Compound	Space group	System	Functional	Result	measured
alpha-GeTe	-	-	PBE0	E_form -0.05 eV/atom	formation enthalpy -7.8 kcal/mol (298 K)
Ba3 Se9 Ta2	P21/c	on the r2SCAN+rVV10 structure	G0W0 from HSE06	theoretical VBM–CBM gap 2.39 eV	band gap 1.6 eV (monoclinic Ba3TM2Se9 type, powder, 298 K, UV-vis diffuse reflectance)
rock-salt EuTe	-	-	vdW-DF2	cell volume per atom 38.3 Å³ per atom	volume 35.68 Å³/atom (diffraction)
Mn3Ta2O8	I41/a	-	PBE+U	cell volume per atom 12.5 Å³ per atom	volume 11.81 Å³/atom (100 K, diffraction)
Ga1 S9 Sb1 Tb4	Aea2	-	PBE0	E_form -1.76 eV/atom	-
spinel-type K2Cd(CN)4	-	-	r2SCAN+D3	lattice parameter along the a axis 12.792 Å	a = 12.8 Å (spinel)
Ba2 Hg1 S5	Pnma	-	optB88-vdW	lattice parameter along the a axis 12.239 Å; b 8.653 Å; unit-cell parameter c 8.372 Å	a = 12.19, b = 8.677, c = 8.371 Å (293 K, diffraction, on the paper's own axes)
W10O29	P2/m	-	vdW-DF3-opt2	magnetic moment 0.00 μ_B/atom	-
CuSO4·5H2O	P-1	on the r2SCAN+rVV10 structure	PBEsol-1/2	theoretical VBM–CBM gap 0.73 eV	-
B1 PbS	-	-	PET-OMATPES (a learned potential that was trained on r2SCAN), at its own relaxed structure and not DFT's	cell volume per atom 26.7 Å³ per atom	volume 25.98 Å³/atom (200 K, diffraction)
beta-Ge3N4	P63/m	-	B3LYP	cell volume per atom 12.6 Å³ per atom	-
perovskite KCuF3	I4/mcm	-	HSE06+D3	highest Γ-point phonon frequency including LO-TO splitting 565 cm-1	-
NH6AsO4	I-42d	-	HSE06	theoretical VBM–CBM gap 6.31 eV	-
FeSi-type OsSi	P213	-	r2SCAN+D3	lattice parameter along the a axis 4.735 Å	a = 4.729 Å (cubic)
sapphire (Al2O3)	-	on the r2SCAN+rVV10 structure	r2SCAN	ε∞ 3.05	electronic permittivity 3.1 (single crystal, 300 K)
orthorhombic GeS	Pnma	on the r2SCAN+rVV10 structure	r2SCAN+rVV10 with independent particles and G0W0's gap	ε∞ 10.1	electronic permittivity 14.8 (along c)
C15 TaCo2	Fd-3m	-	PET-OMat (a learned potential that was trained on PBE), at its own relaxed structure and not DFT's	E_form -0.23 eV/atom	-
1T-SnSe2	P-3m1	-	r2SCAN	E_form -0.43 eV/atom	formation enthalpy -0.41919 eV/atom
ScAlO3 perovskite	-	-	revTPSS	shear modulus (isotropic average) 126 GPa; isotropic Young's modulus 316 GPa; orientation-averaged Poisson's ratio 0.258; elastic stiffness coefficient c11 436 GPa; elastic stiffness coefficient c12 152 GPa; elastic stiffness coefficient c13 136 GPa	shear modulus 140 GPa (perovskite, isotropic aggregate value)
LiInS2	Pna21	-	MS2	cell volume per atom 22.7 Å³ per atom	volume 22.43 Å³/atom (diffraction)
chalcopyrite LiInTe2	I-42d	-	revPBE	lattice parameter along the a axis 6.622 Å; unit-cell parameter c 12.926 Å	a = 6.398, c = 12.46 Å
pyrite FeS2	Pa-3	-	HSE06	elastic stiffness coefficient c33 368 GPa; elastic stiffness coefficient c44 119 GPa; elastic stiffness coefficient c66 119 GPa	C44 114 GPa (pyrite, single crystal, 298 K)
cubic Ag3PO4	-	on the r2SCAN structure	HSE06	theoretical VBM–CBM gap 1.77 eV	-
C15 Laves phase CeIr2	-	-	r2SCAN	cell volume per atom 18.2 Å³ per atom	-